With PBEsol, we obtain for Rb2SbScTe4 [P2/m] a volume per atom of 34.7 Å³ per atom.

With r2SCAN, we obtain for FeHf2In [P4/mmm] (remark: doubtful: it relaxed to a cell whose proportions differ from the given one's by over 8%) a net magnetization of 0.25 μB/atom.

Calculations on GaS4V2 [I41/amd] with PET-OMat-S (machine-learned potential) yield an E_form of -0.81 eV/atom.

With rVV10, we obtain for C17H15NO4 [P1] (under biaxial strain of +2% in the (001) plane) a volume per atom of 9.4 Å³ per atom. When unstrained C17H15NO4 (P1) is measured, the volume is 10.02 Å³/atom (293 K, diffraction).

With PBEsol, we obtain for Pb5S3Se2SnTe [Cm] an E_form of -0.48 eV/atom.

Calculations on As2CsMg4P [P4/mmm] with HSE06 yield an E_form of -0.77 eV/atom.

With HSE06+D3, we obtain for C14H14Cl2N2O4Pt [C2/c] (at 1.5 GPa) an a-axis lattice constant of 13.17 angstrom, a length of lattice vector b of 7.978 angstrom, a c-axis length of 14.21 angstrom, a mass density of 2.424 g cm⁻³, a mean nearest-neighbour distance of 1.230 angstrom and a shortest center-to-vertex distance in the N coordination polyhedron of 1.339 angstrom. Experiment gives C14H14Cl2N2O4Pt (C2/c) a = 13.056, b = 8.203, c = 15.312 Å (single crystal, 150 K, single-crystal X-ray diffraction, on the paper's own axes).

Calculations on MgGa2Te4 [I422] (at 4 GPa) with SevenNet-l3i5 (machine-learned potential) yield a volume per atom of 27.0 Å³ per atom.